Simulation summary

When the (001) face of nickelous oxide [Fm$\bar{3}$m] (6.3 Å film) is calculated with vdW-DF-cx (remark: not the ground state), the calculated electronic band gap is 0.00 eV. When bulk NiO (Fm-3m) is measured, the band gap is 3.86 eV (powder, diffuse reflectance). We ran PET-OMat-S (machine-learned potential) on the (100) face of tungsten molybdenum silicide W$_2$MoSi$_6$ [Fmmm] (4.6 Å film) and found that its γ$_{surf}$ is 2.05 J m-2. We ran DFT-PBE on the (010) face of ordered Ba$_{0.5}$Sr$_{0.5}$Mg [Cm] (4.1 Å film) and found that its electron work function is 2.57 eV. When intermetallic IrPd$_3$ [Pm$\bar{3}$m] is calculated with PET-OMat-S (machine-learned potential), the cell volume per atom is 15.0 Å³/atom. We ran DFT-PBE on Cs3HBr2 [P-6m2] and found that its formation energy from the elements is -1.26 eV per atom. When the (110) face of rock salt sodium bromide (8.4 Å film) is calculated with DFT-PBEsol, the VBM depth below vacuum is 6.05 eV. We ran DFT-r2SCAN on intermetallic ZrMn$_4$Al$_8$ [I4/mmm] and found that its density of states within about 0.4 eV of the Fermi energy is 0.534 states/eV per atom. We ran DFT-PBEsol on 4H-carbon and found that its cell volume per atom is 5.6 Å³/atom. Measurements on C (Fd-3m) find a volume of 5.67 Å³/atom (diffraction).